Simulation summary

## distrontium silicide (Pnma)
DFT (PBEsol) results
remark: without LO-TO splitting
highest phonon wavenumber at q = 0 (without LO–TO splitting): 231 cm⁻¹

## vacancy-ordered double perovskite rubidium hexabromopalladate (Fm-3m)
DFT (PBEsol) results
remark: without LO-TO splitting
highest phonon wavenumber at q = 0 (without LO–TO splitting): 260 cm⁻¹

## NbVCP (R3m)
MACE-MPA-0 (machine-learned potential) results
remark: without LO-TO splitting
highest phonon wavenumber at q = 0 (without LO–TO splitting): 522 cm⁻¹

## W-Ru-Pt compound W2RuPt (Pmm2)
DFT (PBEsol) results
remark: without LO-TO splitting
highest phonon wavenumber at q = 0 (without LO–TO splitting): 202 cm⁻¹

## ordered Hg0.5Zn0.5Se (R3m)
optB88-vdW results
remark: without LO-TO splitting
highest phonon wavenumber at q = 0 (without LO–TO splitting): 196 cm⁻¹

## cubic zirconium carbide
PET-OMAD-S (machine-learned potential) results
remark: without LO-TO splitting
highest phonon wavenumber at q = 0 (without LO–TO splitting): 399 cm⁻¹
observed: zone-centre TO phonon = 13 THz, or 434 cm⁻¹ (zone-centre optical mode, TO and LO not distinguished)

## rocksalt magnesium selenide
DFT (LDA) results
remark: without LO-TO splitting
highest phonon wavenumber at q = 0 (without LO–TO splitting): 197 cm⁻¹

## ordered Ta0.5Nb0.5C (R-3m)
DFT (PBEsol) results
remark: without LO-TO splitting
highest phonon wavenumber at q = 0 (without LO–TO splitting): 675 cm⁻¹

## B2 YRh
DFT (PBEsol) results
remark: without LO-TO splitting
highest phonon wavenumber at q = 0 (without LO–TO splitting): 146 cm⁻¹

## Janus SnSSe (P3m1), +2% biaxial strain in the (0001) plane
SevenNet-l3i5+D3(BJ) (machine-learned potential) results
remark: without LO-TO splitting
highest phonon wavenumber at q = 0 (without LO–TO splitting): 292 cm⁻¹

## Ti2CO (R-3m)
MACE-MPA-0 (machine-learned potential) results
remark: without LO-TO splitting
highest phonon wavenumber at q = 0 (without LO–TO splitting): 556 cm⁻¹

## nitratine (NaNO3) (R-3c)
PET-OMAD-S (machine-learned potential) results
remark: without LO-TO splitting
highest phonon wavenumber at q = 0 (without LO–TO splitting): 1393 cm⁻¹
observed: NaNO3 (R-3c): highest zone-centre phonon = 1384 cm⁻¹ (powder, film, micro-Raman)

## rocksalt rubidium chloride, at p = 0.5 GPa
PET-OMAD-S (machine-learned potential) results
remark: without LO-TO splitting
highest phonon wavenumber at q = 0 (without LO–TO splitting): 120 cm⁻¹
observed: RbCl (Fm-3m): highest zone-centre phonon = 118 cm⁻¹ (film, far-infrared transmission)

## B1 calcium selenide, at p = 6 GPa
DFT (PBEsol) results
remark: without LO-TO splitting
highest phonon wavenumber at q = 0 (without LO–TO splitting): 220 cm⁻¹
observed: CaSe (Fm-3m) at ambient pressure: highest zone-centre phonon = 168 cm⁻¹ (single crystal, infrared reflection)

## TaRuNiAl (P4mm)
DFT (r2SCAN) results
remark: without LO-TO splitting
highest phonon wavenumber at q = 0 (without LO–TO splitting): 343 cm⁻¹

## ordered MoAs0.5Sb0.5 (P-6m2)
DFT (r2SCAN) results
remark: without LO-TO splitting
highest phonon wavenumber at q = 0 (without LO–TO splitting): 273 cm⁻¹

## B2 cobalt aluminide (Pm-3m), at p = 12 GPa
DFT (r2SCAN) results
remark: without LO-TO splitting
highest phonon wavenumber at q = 0 (without LO–TO splitting): 383 cm⁻¹

## molybdenum ruthenium silicide MoRuSi (F-43m)
DFT (PBEsol) results
remark: without LO-TO splitting
highest phonon wavenumber at q = 0 (without LO–TO splitting): 315 cm⁻¹

## chalcopyrite GaP0.5As0.5 (I-42d)
PET-OMAD-S (machine-learned potential) results
remark: without LO-TO splitting
highest phonon wavenumber at q = 0 (without LO–TO splitting): 359 cm⁻¹

## lutetium nitride LuN2 (Fm-3m)
PET-OMat-S (machine-learned potential) results
remark: without LO-TO splitting
highest phonon wavenumber at q = 0 (without LO–TO splitting): 396 cm⁻¹

## Ta-Co-Ni compound Ta2CoNi (Pmmm)
DFT (PBEsol) results
remark: without LO-TO splitting
highest phonon wavenumber at q = 0 (without LO–TO splitting): 229 cm⁻¹

## Mo-Al compound MoAl3 (Pm-3m)
DFT (PBEsol) results
remark: without LO-TO splitting
highest phonon wavenumber at q = 0 (without LO–TO splitting): 352 cm⁻¹

## zircon-type lutetium arsenate
PET-OMAD-S (machine-learned potential) results
remark: without LO-TO splitting
highest phonon wavenumber at q = 0 (without LO–TO splitting): 831 cm⁻¹
observed: highest zone-centre phonon = 905 cm⁻¹ (polarised Raman)

## hafnium tantalum carbide Hf2TaC3 (P-3m1)
DFT (r2SCAN) results
remark: without LO-TO splitting
highest phonon wavenumber at q = 0 (without LO–TO splitting): 661 cm⁻¹

## ordered Ga0.5Al0.5P (P3m1)
DFT (PBEsol) results
remark: without LO-TO splitting
highest phonon wavenumber at q = 0 (without LO–TO splitting): 436 cm⁻¹

## Ti-Ta-Al compound TiTa2Al (P4/mmm)
DFT (PBEsol) results
remark: without LO-TO splitting
highest phonon wavenumber at q = 0 (without LO–TO splitting): 299 cm⁻¹

## cubic Laves phase Ni2Hf
PET-OMAD-S (machine-learned potential) results
remark: without LO-TO splitting
highest phonon wavenumber at q = 0 (without LO–TO splitting): 349 cm⁻¹

## ordered Sc0.5Al0.5N (P3m1)
SevenNet-l3i5 (machine-learned potential) results
remark: without LO-TO splitting
highest phonon wavenumber at q = 0 (without LO–TO splitting): 698 cm⁻¹

## β-lead dioxide (P42/mnm)
DFT (PBEsol) results
remark: without LO-TO splitting
highest phonon wavenumber at q = 0 (without LO–TO splitting): 614 cm⁻¹
observed: highest zone-centre phonon = 653 cm⁻¹ (Raman)

## Ti-Ni-Pt compound TiNi2Pt (Fm-3m)
SevenNet-0 (machine-learned potential) results
remark: without LO-TO splitting
highest phonon wavenumber at q = 0 (without LO–TO splitting): 178 cm⁻¹

## Ga3NP2 (P3m1)
DFT (PBEsol) results
remark: without LO-TO splitting
highest phonon wavenumber at q = 0 (without LO–TO splitting): 570 cm⁻¹

## In2NP (P3m1)
PET-OMAD-S (machine-learned potential) results
remark: without LO-TO splitting
highest phonon wavenumber at q = 0 (without LO–TO splitting): 480 cm⁻¹